According to r²SCAN+D4, an ultrathin sheet of brucite MgH2O2 (2-layer stack) has a VBM depth below vacuum of 4.76 eV. According to PBEsol+D3(BJ), an ultrathin sheet of Ge5SiAsP5 (Cm) (2-layer stack) (remark: doubtful) has a VBM depth below vacuum of 5.08 eV. At the DFT-LDA level, an ultrathin sheet of GaAlO3 (R3m) (1 layer thick) (remark: doubtful) shows a VBM depth below vacuum of 8.99 eV. At the HSE06@PBE level, a (11-20)-oriented film of GaP (slab thickness of about 8 Å) shows a VBM depth below vacuum of 5.97 eV. At the DFT (PBE) level, a (11-20) slab of NaInF4 (R-3m) (film thickness 3.9 Å) shows a VBM depth below vacuum of 8.48 eV. According to rSCAN, a (010) slab of BiSbSe3 (Cc) (film thickness 11.2 Å) has a VBM depth below vacuum of 5.14 eV. According to r2SCAN meta-GGA, a (100) slab of BeZnSnGeP4 (I-4) (film thickness 10.8 Å) has a VBM depth below vacuum of 5.01 eV. According to DFT-LDA, an ultrathin sheet of Hf2ZrSe6 (P-31m) (2-layer stack) has a VBM depth below vacuum of 5.70 eV. At the DFT (PBE) level, a (11-20) slab of InBP2 (R3m) (film thickness 7.4 Å) shows a VBM depth below vacuum of 4.99 eV. According to DFT-LDA, the (10-10) surface of wurtzite GaAs (P63mc) (13.9 Å film) has a VBM depth below vacuum of 4.92 eV. In experiments on GaAs (F-43m), the ionisation energy is 5.5 eV (photoemission threshold). According to DFT (PBEsol), a (11-20) slab of wurtzite InSb (film thickness 9.2 Å) has a VBM depth below vacuum of 4.79 eV. Experimentally, InSb (F-43m) has an ionisation energy of 4.9 eV. According to r2SCAN meta-GGA, a (010) slab of Al4As3Sb (Cm) (film thickness 10.3 Å) has a VBM depth below vacuum of 5.43 eV. At the rev-vdW-DF2 level, a sheet of 2H-WS2 (P63/mmc) (4 layers) shows a VBM depth below vacuum of 5.38 eV. Measurements on WS2 (R3m) find an ionisation energy of 5.74 eV (film, 1 layer). At the DFT (PBE) level, a (001) slab of columbite-type SnO2 (film thickness 7.9 Å) shows a VBM depth below vacuum of 7.07 eV. As measured, SnO2 (rutile, P42/mnm) has an ionisation energy of 8.5 eV. At the PBEsol0 level, an ultrathin sheet of MgSn2GeO4 (Pm) (2-layer stack) (remark: doubtful) shows a VBM depth below vacuum of 5.01 eV. According to DFT-LDA, an ultrathin sheet of InGaS2 (P6_3mc) (2-layer stack) (remark: doubtful) has a VBM depth below vacuum of 6.55 eV.